Calculated properties

With r²SCAN, we obtain for tetragonal FeCo2Ir2 (I4/mmm, #139) a maximum local moment m_max of 3.33 Bohr magnetons, a μ_0M_s of 1.68 T, an abs((N_↑ − N_↓)/(N_↑ + N_↓)) at EF of 21 % and a min(E_non-FM) − EFM of 28 meV per magnetic atom.
Calculations on KAcTc2O6 (P4/mmm) with r²SCAN+rVV10 yield a maximum local moment m_max of 1.35 Bohr magnetons, a μ_0M_s of 0.00 T and a min(E_non-FM) − EFM of -418 meV per magnetic atom.
Calculations on rhombohedral LiV5O8 (R-3m, #166) with r²SCAN yield a maximum local moment m_max of 1.53 Bohr magnetons, a μ_0M_s of 0.00 T and a min(E_non-FM) − EFM of -36.4 meV per magnetic atom.
With r²SCAN, we obtain for trigonal SrMn2As2 (P-3m1, #164) a maximum local moment m_max of 4.07 Bohr magnetons, a μ_0M_s of 0.00 T and a min(E_non-FM) − EFM of -305 meV per magnetic atom. When SrMn2As2 (P-3m1) is measured, the ordered moment is 3.6 μB (trigonal CaAl2Si2-type, for Mn, neutron diffraction).
Calculations on rhombohedral GdPtCu3Zn (R3m, #160) with r²SCAN+rVV10 yield a maximum local moment m_max of 7.06 Bohr magnetons, a μ_0M_s of 0.00 T, an abs((N_↑ − N_↓)/(N_↑ + N_↓)) at EF of 0.0 % and a min(E_non-FM) − EFM of -6 meV per magnetic atom.
With r²SCAN+U, we obtain for triclinic Fe2CrSbO6 (P1, #1) a maximum local moment m_max of 3.41 Bohr magnetons, a μ_0M_s of 0.53 T and a min(E_non-FM) − EFM of -30.5 meV per magnetic atom.
With r²SCAN, we obtain for orthorhombic UNpMoB6 (Pbam, #55) a maximum local moment m_max of 2.39 Bohr magnetons, a μ_0M_s of 0.00 T, an abs((N_↑ − N_↓)/(N_↑ + N_↓)) at EF of 0.0 % and a min(E_non-FM) − EFM of -51 meV per magnetic atom.
Calculations on CuWO3F2 (P21/m) with r²SCAN yield a maximum local moment m_max of 0.74 Bohr magnetons, a μ_0M_s of 0.00 T and a min(E_non-FM) − EFM of -1 meV per magnetic atom.
With r²SCAN, we obtain for hexagonal MnNb4S8 (P63/mmc, #194) a maximum local moment m_max of 4.08 Bohr magnetons, a μ_0M_s of 0.18 T, an abs((N_↑ − N_↓)/(N_↑ + N_↓)) at EF of 28 % and a min(E_non-FM) − EFM of 19 meV per magnetic atom. Experimentally, it has a saturation moment per atom of 0.3231 μB (2H-NbS2 intercalate with 2a x 2a Mn superstructure, single crystal, 2 K, SQUID-VSM magnetometry). Experimentally, Mn0.25NbS2 (alloy) has an ordered moment of 3.4 μB (for Mn, 4.2 K).
With r²SCAN+rVV10, we obtain for tetragonal AcFeSi (P4/nmm, #129) a maximum local moment m_max of 2.40 Bohr magnetons, a μ_0M_s of 0.00 T, an abs((N_↑ − N_↓)/(N_↑ + N_↓)) at EF of 0.0 % and a min(E_non-FM) − EFM of -134 meV per magnetic atom.
With r²SCAN, we obtain for Mn4Ir4P (P4/nmm) a maximum local moment m_max of 3.63 Bohr magnetons, a μ_0M_s of 0.00 T, an abs((N_↑ − N_↓)/(N_↑ + N_↓)) at EF of 0.0 % and a min(E_non-FM) − EFM of -195 meV per magnetic atom.
With r²SCAN, we obtain for hexagonal Ta2Cr3Fe (P63/mmc, #194) a maximum local moment m_max of 2.34 Bohr magnetons, a μ_0M_s of 0.00 T, an abs((N_↑ − N_↓)/(N_↑ + N_↓)) at EF of 0.0 % and a min(E_non-FM) − EFM of -27 meV per magnetic atom.
With r²SCAN+U+rVV10, we obtain for monoclinic Cu2MnBr6 (C2/m, #12) (remark: the magnetic order is undecided) a maximum local moment m_max of 4.48 Bohr magnetons, a μ_0M_s of 0.16 T, an abs((N_↑ − N_↓)/(N_↑ + N_↓)) at EF of 92 % and a min(E_non-FM) − EFM of 0.0 meV per magnetic atom.
With r²SCAN, we obtain for monoclinic Fe5Co7Si8 (Pm, #6) a maximum local moment m_max of 2.99 Bohr magnetons, a μ_0M_s of 0.83 T, an abs((N_↑ − N_↓)/(N_↑ + N_↓)) at EF of 99 % and a min(E_non-FM) − EFM of 8 meV per magnetic atom.
With r²SCAN, we obtain for tetragonal inverse Heusler Mn2FeGa a maximum local moment m_max of 3.67 Bohr magnetons, a μ_0M_s of 0.21 T, an abs((N_↑ − N_↓)/(N_↑ + N_↓)) at EF of 41 % and a min(E_non-FM) − EFM of -56 meV per magnetic atom. In the lab, Mn2FeGa (tetragonal Heusler (D0_22-type), I4/mmm) shows a saturation moment per atom of 0.1775 μB (5 K, magnetometry).
With r²SCAN+U, we obtain for CrRuBr3Cl3 (R3) a maximum local moment m_max of 2.81 Bohr magnetons, a μ_0M_s of 0.00 T and a min(E_non-FM) − EFM of -8 meV per magnetic atom.